Calculated properties

Q: What does r2SCAN give for B2 ScCu (Pm-3m)?
A: The DOS near E_F (about ±0.4 eV) is 0.677 states/eV per atom.

Q: What does PBE give for Os2Sc (No. 194)?
A: The DOS near E_F (about ±0.4 eV) is 0.888 states/eV per atom.

Q: What does WC give for CaSr (No. 123) (remark: doubtful: the average over energy may be far from the value at the Fermi level itself, and can even change the other way)?
A: The DOS near E_F (about ±0.4 eV) is 1.241 states/eV per atom.

Q: What does PBEsol+SOC give for TaZrC2 (No. 123) (1:1 superlattice)?
A: The DOS near E_F (about ±0.4 eV) is 0.282 states/eV per atom.

Q: What does r2SCAN give for TiHf3C4 (No. 221)?
A: The DOS near E_F (about ±0.4 eV) is 0.128 states/eV per atom.

Task: estimate the r2SCAN result for InAl3 (No. 139).
Answer: DOS near E_F (about ±0.4 eV) 0.394 states/eV per atom and ΔE_mix vs. I4/mmm In and I4/mmm Al 176.5 meV atom⁻¹

Task: estimate the r2SCAN result for ZnMg (No. 51).
Answer: DOS near E_F (about ±0.4 eV) 0.252 states/eV per atom

Task: estimate the LAK result for osbornite (TiN).
Answer: DOS near E_F (about ±0.4 eV) 0.387 states/eV per atom

Task: estimate the TPSS result for hexagonal VB2.
Answer: DOS near E_F (about ±0.4 eV) 0.371 states/eV per atom

Q: What does PBE give for rock-salt TiC?
A: The DOS near E_F (about ±0.4 eV) is 0.163 states/eV per atom.

Q: What does LAK give for Pd4CaSrP4 (No. 65)?
A: The DOS near E_F (about ±0.4 eV) is 0.356 states/eV per atom.

Task: estimate the PBEsol result for Ni2ZrSi2 (No. 69).
Answer: DOS near E_F (about ±0.4 eV) 0.602 states/eV per atom, modulus of rigidity (Hill average) 90.03 GPa, isotropic Young's modulus in the Voigt–Reuss–Hill (VRH) scheme 232.5 GPa, Poisson's ratio (Voigt–Reuss–Hill average) 0.291, aggregate compressional wave velocity V_P 6.829 km/s and transverse wave speed c_T in a polycrystalline solid 3.707 km/s

Q: What does PBEsol give for B1 ZrN?
A: The DOS near E_F (about ±0.4 eV) is 0.321 states/eV per atom, the intraband plasma frequency ω_p (isotropic average) is 8.935 eV and the direction-averaged resistivity scaling figure of merit (ρ_0λ) is 6.558 10⁻¹⁶ Ω m².
In experiments on ZrN (Fm-3m), the plasma energy is 8.07 eV (film, 295 K, Drude-Lorentz fit to published optical spectra).

Q: What does r2SCAN give for Al4NiCo3 (No. 229)?
A: The DOS near E_F (about ±0.4 eV) is 0.359 states/eV per atom, the spin polarisation of the electronic states near the Fermi level is 37.87 % and the maximum local spin moment is 0.623 μ_B.

Task: estimate the PBE result for Ba (I4/mmm).
Answer: DOS near E_F (about ±0.4 eV) 1.487 states/eV per atom and total energy with respect to the body-centered cubic phase 0.01 meV atom⁻¹

Q: What does LDA give for TiSi2 (No. 140)?
A: The DOS near E_F (about ±0.4 eV) is 0.912 states/eV per atom.

Task: estimate the PBEsol result for V2NbB6 (No. 166).
Answer: DOS near E_F (about ±0.4 eV) 0.434 states/eV per atom, modulus of rigidity (Hill average) 234.0 GPa, isotropic Young's modulus in the Voigt–Reuss–Hill (VRH) scheme 555.9 GPa, maximum zone-centre vibrational frequency of the computational cell 927.0 1/cm, mixing energy relative to NbB2 and VB2 in the P6/mmm structure 34.76 meV atom⁻¹ and Poisson's ratio (Voigt–Reuss–Hill average) 0.188

Task: estimate the LDA result for Pb3ScS4 (No. 221) (remark: doubtful).
Answer: DOS near E_F (about ±0.4 eV) 0.444 states/eV per atom

Task: estimate the PBE+D4 result for B32 ZnLi.
Answer: DOS near E_F (about ±0.4 eV) 0.307 states/eV per atom

Task: estimate the PBE result for Ga (Cmce).
Answer: DOS near E_F (about ±0.4 eV) 0.248 states/eV per atom

Task: estimate the LDA result for PtSc (No. 166).
Answer: DOS near E_F (about ±0.4 eV) 0.644 states/eV per atom

Q: What does TPSS give for CsCl-type AgMg?
A: The DOS near E_F (about ±0.4 eV) is 0.288 states/eV per atom.

Q: What does PBE give for Mo (No. 229)?
A: The DOS near E_F (about ±0.4 eV) is 0.663 states/eV per atom, the intraband plasma frequency ω_p (isotropic average) is 8.531 eV and the direction-averaged resistivity scaling figure of merit (ρ_0λ) is 6.105 10⁻¹⁶ Ω m².
As measured, it has a plasma energy of 5.78 eV (from infrared Drude fit, optical). As measured, Mo (Im-3m) has a product of resistivity and mean free path of 7.7 10⁻¹⁶ Ω m² (film, 295 K, by Fuchs' model, Fuchs-Sondheimer fit of resistivity against thickness).

Q: What does PBE give for NbW (Pm-3m) (1 + 1 superlattice)?
A: The DOS near E_F (about ±0.4 eV) is 0.623 states/eV per atom, the intraband plasma frequency ω_p (isotropic average) is 8.337 eV and the direction-averaged resistivity scaling figure of merit (ρ_0λ) is 6.694 10⁻¹⁶ Ω m².